Simulation summary

Crystal; Space group; System; Method; Result; expt.
TeS3; Im-3m; I-for-Te substitution, 1 of 8 replaced; PBE; density of states N(E) averaged over approximately EF ± 0.4 eV 0.619 states/eV per atom; -
half-Heusler LuPtBi; F-43m; Ni substituting for Pt, 12.5% Ni; SCAN; density of states N(E) averaged over approximately EF ± 0.4 eV 0.065 states/eV per atom; -
TaWCN; Pmm2; -; PBE; density of states N(E) averaged over approximately EF ± 0.4 eV 0.102 states/eV per atom; -
ordered NiSi0.5Ge0.5; Pmc21; -; PBE; "density of states N(E) averaged over approximately EF ± 0.4 eV 0.307 states/eV per atom; alloy formation enthalpy from the Pnma parent compounds NiGe and NiSi 19.65 meV/atom"; -
fluorite-type CoSi2; Fm-3m; Al substituting for Co, 1 in 8; WC; density of states N(E) averaged over approximately EF ± 0.4 eV 0.259 states/eV per atom; -
γ-MoC; P-6m2; neutral N interstitial, 36-atom cell; LDA; density of states N(E) averaged over approximately EF ± 0.4 eV 0.223 states/eV per atom; -
hexagonal MnFeP; P-62m; -; LDA; "density of states N(E) averaged over approximately EF ± 0.4 eV 0.739 states/eV per atom; spin polarization around the Fermi energy -54.83 %; maximum atom-resolved spin moment 2.664 μB"; MnFeP (Pnma): ordered moment 2.6 μB (for Mn)
Al4Li5; P-3m1; Fe-for-Al substitution (next to 4 Al and 10 Li), 1 of 16 replaced; PBEsol; "density of states N(E) averaged over approximately EF ± 0.4 eV 0.271 states/eV per atom; spin polarization around the Fermi energy -20.00 %; M_tot per cell 1.949 μB; maximum atom-resolved spin moment 1.996 μB"; -